Compound  Symmetry  Case  experimental value  Theory  Remark  Result
GeSiO4  Cmmm, No. 65  (0 1 0) surface, 15.3 Å thick  -  PBE+D3(BJ)  doubtful: it includes the strain energy of another functional's geometry  surface energy γ 1.4 J/m2
CaMg2Sb2  P-3m1, No. 164  -  -  DFT-PBE  -  calculated E_g 0.9 eV
AgGaSeS  I212121, No. 24  -  -  DFT-PBEsol  -  average volume per atom 23 Å^3/atom
FeCoNi  I4mm, No. 107  (1 0 0) surface, 4.9 Å thick  -  DFT-PBEsol  -  work function 4.5 eV
GaAl4Sb5  R3m, No. 160  (11-20) surface, 8.7 Å thick  -  DFT-r2SCAN  -  mean nearest-neighbor separation 2.653 Å; z_max − z_min of the slab's atomic positions 7.128 Å; min. internuclear distance 2.631 Å
zincospiroffite (Zn2Te3O8)  -  (0 0 1) surface, 11.5 Å thick  bulk Zn2Te3O8 (C2/c): band gap 3.75 eV (single crystal, optical absorption)  DFT-PBEsol  -  calculated E_g 3.3 eV
WMoS3Se  P3m1, No. 156  bismuth-on-selenium substitution (BiSe), substitution level 1/4  -  DFT (LDA)  doubtful  total spin moment per cell 0.000 μB; highest spin magnetic moment among all atomic sites 0.000 μB
W3GeSi5  Cm  neutral Si vacancy (site 2 of 5), 27-atom cell, from the pure elements  -  DFT-PBE  -  E_form 2.5 eV
Al3InAs2Sb2  Fmm2, No. 42  -  -  DFT-PBEsol  -  directionally averaged hole effective mass (harmonic mean) 0.133 m_0; enthalpy of mixing ΔH_mix from the P-4m2 end members In2AsSb and Al2AsSb 2.544 meV per atom
LuInScAlO6  R3, No. 146  -  -  SCAN  doubtful: it includes the strain energy of another functional's geometry  formation enthalpy -3.2 eV/atom
ZrCl4  P2/c  -  volume 27.82 Å³/atom (diffraction)  DFT (LDA)  -  average volume per atom 24 Å^3/atom
CdHgS2  Pca21, No. 29  (1 0 0) surface, 3.6 Å thick  -  DFT-r2SCAN  -  mean nearest-neighbor separation 2.464 Å; z_max − z_min of the slab's atomic positions 1.801 Å; min. internuclear distance 2.463 Å
NbMoC2  P-3m1  -  -  WC  -  D(E) averaged from about 0.4 eV below to about 0.4 eV above E_F 0.627 states/eV per atom
D022 TaAl3  -  (1 0 0) surface, 7.7 Å thick  -  DFT (LDA)  doubtful: it includes the strain energy of another functional's geometry  surface energy γ 2.2 J/m2
MgZn2O3  Cmc21  neutral O vacancy (site 3 of 3), 24-atom cell  MgZn2O3 (alloy, P63mc): band gap 3.99 eV (film, optical transmission)  HSE06@PBE  -  calculated largest energy gap near the Fermi level 2.379 eV; calculated energy gap between occupied and unoccupied states 2.379 eV
CdZn5S4TeSe  Cm, No. 8  -  -  PBE+D3(BJ)  doubtful  directionally averaged hole effective mass (harmonic mean) 0.320 m_0
Mg4ZnO5  I4/m, No. 87  neutral vacant oxygen site (VO) (next to 4 Mg and 2 Zn), 40-atom supercell, referenced to the pure elements  -  DFT-PBEsol  -  E_form 5.7 eV
β-Ga2Se3  Cc  neutral Se vacancy (site 3 of 3), 30-atom cell, Se-rich  -  MS2  doubtful: it includes the strain energy of another functional's geometry  E_form 2.6 eV
CoCuAl  I4mm, No. 107  -  -  DFT-r2SCAN  -  average band velocity magnitude at E_F 4.367 10⁵ m/s
Ag3Cu3Sn2  Pmm2  In substituting for Sn (site 2 of 2), 25% In  -  DFT-PBEsol  doubtful  D(E) averaged from about 0.4 eV below to about 0.4 eV above E_F 0.247 states/eV per atom
Co3Pd  Imm2, No. 44  (1 0 0) surface, 3.9 Å thick  -  DFT-PBEsol  -  surface energy γ 2.5 J/m2
ThCo2Si2  I4/mmm  (100) surface, 8.0 Å film  -  DFT-r2SCAN  -  D(E) averaged from about 0.2 eV below to about 0.2 eV above E_F 0.514 states/eV per atom; highest spin magnetic moment among all atomic sites 0.000 μB
Ge2ScSbTe5  Cm, No. 8  (0 1 0) surface, 11.9 Å thick  -  DFT-PBEsol  -  EA 3.9 eV
Hf2CH  R-3m, No. 166  (10-10) surface, 4.7 Å thick  -  DFT-PBEsol  -  z_max − z_min of the slab's atomic positions 4.450 Å; min. internuclear distance 1.795 Å
MgHgSeTe  R3m, No. 160  (11-20) surface, 8.9 Å thick  -  DFT-PBEsol  -  surface energy γ 0.3 J/m2
SnSi2  Imma, No. 74  -  -  DFT-r2SCAN  -  average volume per atom 25 Å^3/atom
In2SiS  R3m, No. 160  neutral indium on the silicon site (InSi), 28-atom supercell, referenced to the pure elements  -  DFT-r2SCAN  doubtful: it includes the strain energy of another functional's geometry  E_form 0.8 eV
SrMg2Bi2  P-3m1, No. 164  neutral magnesium on the strontium site (MgSr), supercell size: 30 atoms  -  PBE+D3  -  calculated energy gap between occupied and unoccupied states 0.196 eV
In5P3Sb2  Cm, No. 8  -  -  MS2  doubtful: it includes the strain energy of another functional's geometry  formation enthalpy -0.1 eV/atom
ZrTi3O8  Cmmm  (010) surface, 10.0 Å film  -  PBE0  -  calculated direct band gap 3.762 eV
ZrHf3O8  C222  -  -  MACE-MPA-0 (machine-learned potential)  -  bulk modulus B 162 GPa
paraelectric LiNbO3  -  -  volume 10.29 Å³/atom (diffraction)  DFT-PBE  -  average volume per atom 11 Å^3/atom